DFT results

tellurobismuthite (bismuth telluride) / DFT-PBE / V/N 36.9 Å^3/atom [experimental value: volume 33.95 Å³/atom (diffraction)]
orthorhombic chrome carbide / vdW-DF-cx / V/N 8.6 Å^3/atom [experimental value: volume 8.98 Å³/atom (diffraction)]
tetragonal triuranium silicide / B3LYP / V/N 21.6 Å^3/atom [experimental value: volume 19.77 Å³/atom (diffraction)]
B2 PdIn / DFT-PBEsol / V/N 17.1 Å^3/atom
SiS2-type beryllium bromide / PET-OMat (a learned potential that was trained on PBE), at its own relaxed structure and not DFT's / V/N 35.7 Å^3/atom [experimental value: volume 26.77 Å³/atom (diffraction)]
tetragonal lanthanum oxychloride / r2SCAN0 / V/N 19.5 Å^3/atom [experimental value: volume 19.46 Å³/atom (diffraction)]
FeSb2O4 [P42/mbc] / LAK / V/N 16.5 Å^3/atom [experimental value: volume 15.58 Å³/atom (diffraction)]
indium fluoride [R-3c] / DFT-PBE / V/N 16.4 Å^3/atom [experimental value: volume 15.19 Å³/atom (diffraction)]